Computed values

optB88-vdW run on platinum (Fm-3m, cubic) finished: elastic stiffness coefficient c44 = 57.56 GPa [experimental value: C44 = 77 GPa (fcc)]
GGA-PBEsol run on ordered In0.5Ga0.5Se, nanosheet, isotropic in-plane strain of +0.75% (remark: doubtful) finished: CBM depth below vacuum = 4.32 eV
PET-MAD-S 1.6 (machine-learned potential) run on ordered Si3.5Ge1.5C2 (R3m, rhombohedral) finished: elastic stiffness coefficient c44 = 76.77 GPa, VRH Poisson's ratio = 0.246, empirical-model Hv = 11.53 GPa, isotropic aggregate VP = 7.663 km/s, transverse wave speed cT in a polycrystalline solid = 4.448 km/s, Debye temperature derived from elastic moduli = 606.7 K
GGA-PBEsol run on CuAl3 (P4/mmm) (remark: doubtful) finished: mean Fermi velocity ⟨vF⟩ = 10.25 10⁵ m/s
MACE-MPA-0 (machine-learned potential) run on ordered In0.5Ga0.5N (Pmn21, orthorhombic) finished: V/N = 13.7 Å3/atom
PW91 run on ordered Ta0.8Nb0.2C (I4/mmm, tetragonal) finished: D(E) averaged from about 0.2 eV below to about 0.2 eV above EF = 0.324 states/eV per atom
PET-MAD-S 1.6 (machine-learned potential) run on Hf2Zr3CN4 (R-3m, rhombohedral), biaxially strained by -1% in the (0001) plane finished: V/N = 12.0 Å3/atom
GGA-PBEsol run on Ti3MoIrCu5 (Amm2, orthorhombic), pressurized to 8 GPa finished: V/N = 13.0 Å3/atom
GGA-PBE run on BaCoGe2 (Pnma) finished: V/N = 23.8 Å3/atom
GGA-PBEsol run on ordered Ta0.5Nb0.5N (P-6, hexagonal) (remark: doubtful) finished: D(E) averaged from about 0.4 eV below to about 0.4 eV above EF = 0.130 states/eV per atom
SevenNet-l3i5 (machine-learned potential) run on Ti2TaCo3 (P4/mmm) finished: V/N = 13.5 Å3/atom
SCAN run on Sr2RuTaO6 (P4/mmm, tetragonal), biaxially strained by -0.8% in the (001) plane finished: net spin moment = 0.11 μB/atom
MACE-MPA-0 (machine-learned potential) run on Zr3GeO8 (C2/m, monoclinic) finished: bulk modulus B0 = 182 GPa
GGA-PBEsol run on cobalt monoxide (R3m, rhombohedral), (0001) biaxial strain, ε∥ = -3%, ε⊥ = 0 finished: average in-plane stress (tensile positive) = -11.29 GPa
GGA-PBE run on Sb2GaP2As (P3m1, trigonal), keeping the In2GaP2As lattice finished: ⟨dNN⟩ = 2.456 Å, mean distance between the antimony site and the 4 closest atoms = 2.622 Å
PBE+rVV10L run on ordered GaTe0.25Se0.75 (P3m1, trigonal), [11-20] axis strained by +2.4%, remaining dimensions unchanged (remark: doubtful: the gap is so narrow that the bands may be inverted) finished: average electron effective mass = 0.06 mₑ
r²SCAN run on Co2RhNiP2 (P-62m, hexagonal), pressurized to 10 GPa (remark: doubtful) finished: D(E) averaged from about 0.4 eV below to about 0.4 eV above EF = 0.617 states/eV per atom, spin polarisation in the vicinity of the Fermi level = -63.81 %
GGA-PBE run on rhombohedral antimony (R-3m, rhombohedral), biaxially strained by -3% in the (10-10) plane finished: V/N = 30.6 Å3/atom [experimental value: unstrained Sb (R-3m): volume = 30.21 Å³/atom (299 K, diffraction)]
GGA-PBEsol run on CuSnO3 (R32), at 5 GPa finished: V/N = 10.9 Å3/atom
GGA-PBE run on InScGaAlS6 (R3) finished: V/N = 20.1 Å3/atom
MACE-MPA-0 (machine-learned potential) run on Nb3GeO8 (P4/mmm, tetragonal) finished: V/N = 11.2 Å3/atom
revPBE run on cubic gallium antimonide (remark: without LO-TO splitting) finished: highest phonon wavenumber at q = 0 (without LO–TO splitting) = 207 1/cm [experimental value: highest zone-centre phonon = 226 cm⁻¹ (by Raman scattering, on a bulk sample)]
GGA-PBEsol run on CoPd2Ni3 (C2, monoclinic), [001] axis strained by -3%, remaining dimensions unchanged finished: net spin moment = 0.74 μB/atom
GGA-PBE run on T′-neodymium cuprate (I4/mmm, tetragonal) finished: lattice parameter a = 3.950 Å, c-axis lattice parameter = 11.98 Å, mass density = 7.390 g/cm^3, ⟨dNN⟩ = 2.177 Å [experimental value: a = 3.945, c = 12.171 Å (diffraction), density = 7.3 g/cm³ (tetragonal)]